{"formula": "Ti8CuAgZn2", "sg": "I4/mmm", "xc": "PET-OMat-S (machine-learned potential)", "cell volume per atom [Å³/atom]": 16.4}
{"formula": "rhombohedral Ga4BAs5", "sg": "R3m", "case": "ε_[11-20] = -0.5%, uniaxial", "xc": "r2SCAN", "cell volume per atom [Å³/atom]": 20.9}
{"formula": "ZrNb3C4", "sg": "I4/mmm", "xc": "r²SCAN+D3(BJ)-ATM", "cell volume per atom [Å³/atom]": 11.6}
{"formula": "trigonal Cd2SeTe", "sg": "P3m1", "xc": "r²SCAN+rVV10+SOC", "cell volume per atom [Å³/atom]": 31.4}
{"formula": "CaCdGe", "sg": "P4/nmm", "xc": "HISS+SOC", "cell volume per atom [Å³/atom]": 23.9}
{"formula": "luzonite-type InGa3N4", "xc": "GFN1-xTB (tight binding)", "cell volume per atom [Å³/atom]": 13.8}
{"formula": "CaMgZnWO6", "sg": "R3", "xc": "PET-OMAD-S (machine-learned potential)", "cell volume per atom [Å³/atom]": 11.5}
{"formula": "α-CaF2", "case": "(110) plane strained biaxially by +3%", "xc": "r2SCAN", "cell volume per atom [Å³/atom]": 13.9, "measured": "unstrained CaF2 (Fm-3m): volume 13.59 Å³/atom (diffraction)"}
{"formula": "monoclinic Cu2MgSiSe2Te2", "sg": "C2", "xc": "PBEsol", "cell volume per atom [Å³/atom]": 24.2}
{"formula": "rhombohedral Sb2Se2Te", "sg": "R3m", "case": "ε_[0001] = +1%, uniaxial", "xc": "PBEsol+D3(BJ)", "cell volume per atom [Å³/atom]": 26.4, "measured": "unstrained Sb2Se2Te (R3m): volume 28.79 Å³/atom (diffraction)"}
{"formula": "monoclinic KMgAuSe2", "sg": "P2/c", "xc": "PBEsol", "cell volume per atom [Å³/atom]": 26.8}
{"formula": "monoclinic MgZn2CdTe4", "sg": "Pm", "xc": "revPBE0", "cell volume per atom [Å³/atom]": 32.3}